First-principles data

- TaNbCN [P-1, triclinic]: r²SCAN volume 11 Å³/atom
- Ca6Zn2N [Fm-3m, cubic], in the unit cell of Ca6Mg2N: DFT-LDA (remark: doubtful) density of states within about 0.2 eV of the Fermi level 0.872 states/eV per atom
- ordered Sn0.5Si0.5O2 [Cc, monoclinic], applied [001]–[010] shear of +1.5%: GLLB-SC calculated smallest direct gap 6.272 eV
- MnCo2Si [Fm-3m], on the lattice of MnRh2Si: r²SCAN elastic Debye temperature 426.1 K; vs measured: unstrained MnCo2Si (Fm-3m): Debye temperature = 520 K (calorimetric, low-temperature specific heat)
- Ta3VO8 [I-42m, tetragonal]: HSE energy of formation -2.6 eV/atom
- indium(II) selenide [C2/m, monoclinic], (100)-plane biaxial strain: -1%: rVV10 (remark: doubtful: it relaxed to a cell whose proportions differ from the given one's by over 8%) calculated band gap 0.5 eV; vs measured: unstrained InSe (layered): band gap = 1.29 eV (indirect)
- HfZrTiO6 [P3m1, trigonal]: r2SCAN+rVV10 (remark: doubtful: it includes the strain energy of another functional's geometry) energy of formation -3.6 eV/atom
- C10H8Cl2AgI2N2 [P-1], -3.6% biaxial strain in the (001) plane, other dimensions held: r2SCAN+D3(BJ)-ATM density of states within about 0.4 eV of the Fermi level 0.109 states/eV per atom, energy relative to the unstrained cell 4.018 meV/atom, mean in-plane stress, positive in tension -1.502 GPa
- Ba2CrNbO6 [Fm-3m], -1.6% uniaxial strain along [111]: GGA-PBEsol (remark: not the ground state) mean electron mass 0.56 m_e
- C2H6Cd [P21/c, monoclinic], applied [010]–[100] shear of +2.25%: r2SCAN+D3(BJ) hole mass (harmonic mean over directions) 1.374 m_e, energy relative to the unstrained cell 0.086 meV/atom, shear stress 0.132 GPa
- Mg3Zn2CdSe3Te3 [Cm, monoclinic]: r²SCAN calculated band gap 1.9 eV
- C16H22S8 [P-1, triclinic]: r2SCAN+D3(BJ) lowest optical phonon at the zone centre (negative if imaginary) 36.17 cm⁻¹